compound, symmetry, case, functional, remark, result, measured
tetragonal lithium cyanamide, I4/mmm, -, GW (G0W0 from PBE), -, calculated Eg 5.91 eV, -
trigonal phosphorus, P-3m1, -, HSE06+D3(BJ), doubtful: it relaxed to a cell whose proportions differ from the given one's by over 8%, volume per atom 17.8 Å3/atom, "P (Cmce): volume = 19.03 Å³/atom (293 K, diffraction)"
orthorhombic In3GaP3As, Amm2, -, evGW0@r²SCAN, -, calculated smallest direct gap 1.300 eV, -
hexagonal FeGeN2, P63/mmc, -, LDA, -, volume per atom 9.8 Å3/atom, -
tetragonal K2Na2OSe, P4mm, biaxially strained by +1.6% in the (100) plane, vdW-DF-cx, -, volume per atom 23.3 Å3/atom, -
tetragonal AuMg2GaO4, I-42m, -, MACE-MPA-0 (machine-learned potential), -, ΔHf -1.88 eV atom⁻¹, -
orthorhombic BaGa2SiIn, Fmm2, -, HSE06, -, D(E) averaged from about 0.4 eV below to about 0.4 eV above EF 0.197 states/eV per atom, -
rhombohedral Sc4Zn3Ga, R-3m, -, r²SCAN, -, calculated Eg 0.00 eV, -